- HfNbO₄ in P2₁: PBEsol formation energy per atom -3.1 eV/atom
- TiAs in Fm3̄m: r2SCAN average volume per atom 17 Å^3/atom
- CuRu₃Al₂ in P3̄m1, with the lattice vectors of NbRu₃Al₂: LDA DOS within ~0.2 eV of E_F 1.243 states/eV per atom
- CuAl₇ in P6̄m2: PET-OMat-S (machine-learned potential) formation energy per atom 0.0 eV/atom
- cubic VC: RPBE (remark: without LO-TO splitting) highest Γ-point phonon frequency 527 1/cm
- ordered K₀.₇₅Li₀.₂₅Ge in Pnma: PBE+D3(BJ) average volume per atom 28 Å^3/atom
- SiSn in P-3m1: rSCAN average volume per atom 27 Å^3/atom
- ordered GaP₀.₅As₀.₅ in R3m: PBE theoretical VBM–CBM gap 0.7 eV [measured: GaP0.5As0.5 (alloy, F-43m): band gap = 2.0 eV (300 K)]
- TiTaRu₂ in Fm3̄m, P = 12 GPa: r2SCAN average volume per atom 14 Å^3/atom
- Ni4SiGe3 in Pmn21: r2SCAN average volume per atom 13 Å^3/atom
- W2CSi in R-3m: r2SCAN+rVV10 average volume per atom 13 Å^3/atom
- NbMoCSi in Pmm2: PBE DOS within ~0.2 eV of E_F 0.483 states/eV per atom, ⟨v_F⟩ 3.963 10⁵ m/s